Computed values

Y2VIr3 (#166); GGA-PBEsol; compression modulus: 192 GPa
LiYRhSb (#216); optB88-vdW; ν_VRH: 0.295; polycrystalline longitudinal sound velocity: 4.707 km/s; polycrystalline shear wave velocity: 2.537 km/s; elastic-constant Debye temperature T_D: 318.1 K
AlB2-type MgB2 (#191), +3% shear deformation between [1-100] and [11-20]; CHGNet 0.3.0 (machine-learned potential) (remark: without LO-TO splitting); highest Γ-point phonon frequency: 575 1/cm
CaRu2SiGe (#107), same cell size and shape as CaCo2SiGe; r²SCAN; room-temperature resistivity: 22.7 μΩ·cm
ZnPSe3 (#148); r2SCAN+rVV10; cell volume per atom: 22.8 Å3/atom
Au4Si (#121), ε_[110] = -4.5%, uniaxial; r²SCAN; mean lateral strain ε_lat: 1.869 %
stannite-type Cu2ZnGeTe4; r²SCAN; wavenumber of the lowest-lying optical phonon at the Brillouin zone centre (negative if imaginary): 55.31 1/cm
MgCo2Al3 (P4/mmm); r²SCAN; c-axis resistivity–mean free path product: 9.906 10⁻¹⁶ Ω m²
Sr3Ti2ZrO9 (#164), -1.2% isotropic strain within the (0001) plane; GGA-PBEsol (remark: without LO-TO splitting); highest Γ-point phonon frequency: 865 1/cm
BaMg2P2O8 (P-3), on the lattice of SrMg2P2O8; HSE06+BSE; binding energy of the first direct exciton: 1.154 eV; energy of the first bright exciton: 5.668 eV; BSE refractive index at 589 nm: 1.649
HgBe4Se4Te (#44); GGA-PBEsol; wavenumber of the lowest-lying optical phonon at the Brillouin zone centre (negative if imaginary): 28.57 1/cm; mean electronic dielectric constant ε_∞: 7.646; directionally averaged long-wavelength refractive index: 2.765
Hf2RhCu3 (#99); GGA-PBEsol; E_f: -0.35 eV atom⁻¹
LiVO2 (P63/mmc); HSE; calculated minimum direct energy gap: 2.064 eV
ZnYAl4 (Immm); SevenNet-l3i5 (machine-learned potential) (remark: without LO-TO splitting); highest Γ-point phonon frequency: 325 1/cm
CaHfF6 (#225); GGA-PBEsol (remark: doubtful: two programs disagree under PBEsol; without LO-TO splitting); highest Γ-point phonon frequency: 631 1/cm
InAl3P3Sb (#156); PET-OMat-S (machine-learned potential); wavenumber of the lowest-lying optical phonon at the Brillouin zone centre (negative if imaginary): 41.89 1/cm
ZrTa2MoSi2 (Cm); r2SCAN+SOC; cell volume per atom: 16.3 Å3/atom
Pb2Ge2SeSTe2 (#6); HSE (remark: doubtful: the cells may differ in a second way, such as a distortion that only some of them made, so their differences needn't come from the stated change); wavenumber of the lowest-lying optical phonon at the Brillouin zone centre (negative if imaginary): 39.72 1/cm
PrFe2SiGe (#63); GGA-PBEsol; E_f: -0.62 eV atom⁻¹
TiNbMoCu (#216); r2SCAN+SOC; density of states within about 0.2 eV of the Fermi energy: 0.946 states/eV per atom; ⟨v_F⟩: 3.466 10⁵ m/s
chalcopyrite BeSiN2, +1.5% (100) biaxial strain, out-of-plane dimension fixed; r²SCAN; calculated VBM–CBM gap: 4.21 eV
MgZn7O8 (P3m1), +3% biaxial strain in the (0001) plane; r²SCAN; strain energy: 13.69 meV/atom; mean in-plane stress σ_∥ (positive = tensile): 5.968 GPa
AlPdNiIn (F-43m); LAK; E_f: -0.36 eV atom⁻¹
ZrNb2WP4 (Pmm2), on the lattice of TaNb2WP4; r²SCAN; e-ph coupling constant: 0.202; electron mean free path λ (300 K): 7.886 nm
Zr2AuZn (P4/mmm); SevenNet-0 (machine-learned potential); elastic constant C44: 38.46 GPa; ν_VRH: 0.428
CuGa3As2Te2 (P-4m2); r2SCANh; calculated minimum direct energy gap: 0.913 eV
BaAgZn2Ga (Imm2), at 2 GPa; LDA; cell volume per atom: 20.3 Å3/atom
Cu3Te2 (#164), same cell size and shape as Ag3Te2; LDA; density of states within about 0.2 eV of the Fermi energy: 0.509 states/eV per atom
CsCl-type FeSi, at 9 gigapascals; r²SCAN; elastic constant C44: 137.8 GPa; ν_VRH: 0.288; polycrystalline longitudinal sound velocity: 8.552 km/s; polycrystalline shear wave velocity: 4.668 km/s; elastic-constant Debye temperature T_D: 723.2 K [expt.: FeSi (P213) at ambient pressure: Debye temperature = 690 K (from elastic constants, ultrasonic elastic constants)]
Sr2ScNbO6 (#12), +1.2% shear deformation between [001] and [010]; HSE; calculated minimum direct energy gap: 4.577 eV
Sc3Se2S (#71), ε_[001] = +1%, uniaxial; SevenNet-0 (machine-learned potential); strain energy: 0.366 meV/atom; longitudinal stress in uniaxial tension (+) or compression (−): 0.589 GPa
Ba2Sr2ZnAu (#115); GGA-PBEsol; E_f: -0.21 eV atom⁻¹